Computed values

Calculations on TiCoIr (Imma) with PBEsol yield an E_form of -0.4 eV per atom.
Calculations on BiSbS3 (R3m) (+3% uniaxial strain along [1-100], other dimensions held) with vdW-DF-cx yield a computed band gap of 0.2 eV.
Calculations on YNi2Si2 (I4/mmm) (-1% uniaxial strain along [001]) with PBEsol yield a volume per atom of 15 Å³ per atom. In experiments on unstrained YNi2Si2 (I4/mmm), the volume is 14.97 Å³/atom (diffraction).
With GW (G0W0@PBE), we obtain for cubic cesium lead bromide a computed band gap of 2.7 eV.
With PBE, we obtain for Ag2ClBr (R-3m) (-3% biaxial strain in the (0001) plane) a lattice parameter a of 3.932 Å, a unit-cell parameter c of 20.62 Å, a ρ of 5.972 g/cm³, an average nearest-neighbour interatomic distance of 2.830 Å, a minimum first-shell distance around Cl of 2.813 Å and a largest Cl–ligand distance in the first coordination shell of 2.813 Å.
Calculations on Pb4NF4Cl (Cm) with rVV10 yield a lowest zone-center optical phonon frequency (negative if imaginary) of 14.40 cm⁻¹.
With RPBE, we obtain for an ultrathin sheet of SnPtTe4 (+2.4% biaxial strain in its plane) a VBM depth below vacuum of 5.0 eV.
Calculations on ZrHfO4 (P2_1/m) with SevenNet-l3i5 (machine-learned potential) yield an E_form of -3.4 eV per atom.